First-principles data

formula	space group	system	method	remark	result	experiment
Ti3W	Fm-3m	-	vdW-DF-cx	doubtful: it includes the strain energy of another functional's geometry	energy of mixing from W and Ti in the Im-3m structure -37.43 meV/atom	-
SnO	Pmn21	sheet, 1 layer	HSE06@PBE	-	calculated smallest direct gap 3.655 eV	bulk SnO (P4/nmm): smallest direct gap = 2.5 eV
chalcopyrite CuInSe2	I-42d	-	r2SCAN+D3(BJ)	-	energy of formation -0.53 eV/atom	formation enthalpy = -200 kJ/mol
CdInGaSe4	I-4	Sn substituting for Ga, 1 in 5	PBE	doubtful: the moment doesn't fit the electron count, so bands are partly filled on this k-mesh	net spin moment of the cell 0.750 μB; largest spin moment on one atom 0.100 μB	-
LiAlO2	P41212	(001) surface, 4.7 Å film	PBE	-	calculated band gap 3.51 eV	-
Al2GaInP4	P-42m	lead substitutional on indium (Pb_In), site fraction 1/4	PBE+D3	doubtful: it includes the strain energy of another functional's geometry	substitution energy 1.73 eV	-
fcc Cu(111) surface	-	10.3-Å-thick slab	PBEsol	-	work function 4.93 eV	work function = 4.76 eV ((111) face, photoelectric)
beta-N4Si3(0001) surface	P63/m	4.3-Å-thick slab	PBE+D3	-	calculated smallest direct gap 1.357 eV	bulk N4Si3 (cubic spinel, Fd-3m): band gap = 4.8 eV (powder, soft X-ray absorption and emission spectroscopy)
Cd5ZnSeTe5	P3m1	Sb substituting for Te (site 4 of 5), 1 in 15	PBEsol	-	substitution energy 1.49 eV	-
As2Se3	R-3m	-	LDA	-	volume 21.8 Å³/atom	As2Se3 (P21/c): volume = 25.93 Å³/atom (diffraction)
C2GeSi5(11-20) surface	R3m	6.5-Å-thick slab	PBEsol	-	ionization energy 4.57 eV	-
rock-salt PbSe	-	-	r2SCAN	doubtful: it includes the strain energy of another functional's geometry	energy of formation -0.67 eV/atom	formation enthalpy = -23.8 kcal/mol (NaCl type, 298 K)
AlB2N3(010) surface	Cm	6.6-Å-thick slab	PET-MAD-S 1.6 (machine-learned potential)	-	surface energy 1.59 J/m2	-
Bi4Se3Te3	P2/m	atomically thin sheet, 2-layer-thick film	HSE06	-	calculated smallest direct gap 0.926 eV	-
CN2Nb2W	P3m1	chlorine substitutional on carbon (Cl_C), site fraction 1/4	PBE	-	lattice constant a 2.979 Å; lattice constant c 8.734 Å; mean distance from the doped site to its 6 nearest neighbours 2.343 Å; change in volume per atom 3.109 %	-
AlGaN2(11-20) surface	P3m1	4.7-Å-thick slab	HSE06@PBE	-	ionization energy 6.32 eV	-
Pd	Fm-3m	-	TPSS	doubtful	density of states within about 0.4 eV of the Fermi level 1.590 states/eV per atom	-
D023-Ga3Zr(100) surface	-	4.0-Å-thick slab	WC	doubtful	density of states within about 0.2 eV of the Fermi level 0.525 states/eV per atom	-
BaZn2	Imma	-	PBE	-	volume 28.5 Å³/atom	-
YCl3	C2/m	sheet, 1 layer	PET-OMAD-S+D3(BJ) (machine-learned potential)	-	cleavage energy 0.23 J/m2	-
BeNi(110) surface	Pm-3m	3.7-Å-thick slab	PBEsol	doubtful	work function 5.07 eV	-
sinoite (N2OSi2)	-	(010) slab, 5.5-Å-thick slab	HSE06@PBE	-	ionization energy 7.30 eV	-
Fe2PtNi	Pmmm	-	MACE-MPA-0 (machine-learned potential)	-	volume 12.9 Å³/atom	-
NbS8TaW2	Pmm2	bismuth substitutional on tungsten (Bi_W) (site 2 of 2), site fraction 1/4	PBE+D3(BJ)	-	lattice constant a 3.326 Å; lattice constant b 11.98 Å; lattice constant c 5.730 Å; mean distance from the doped site to its 6 nearest neighbours 2.664 Å; change in volume per atom 5.390 %	-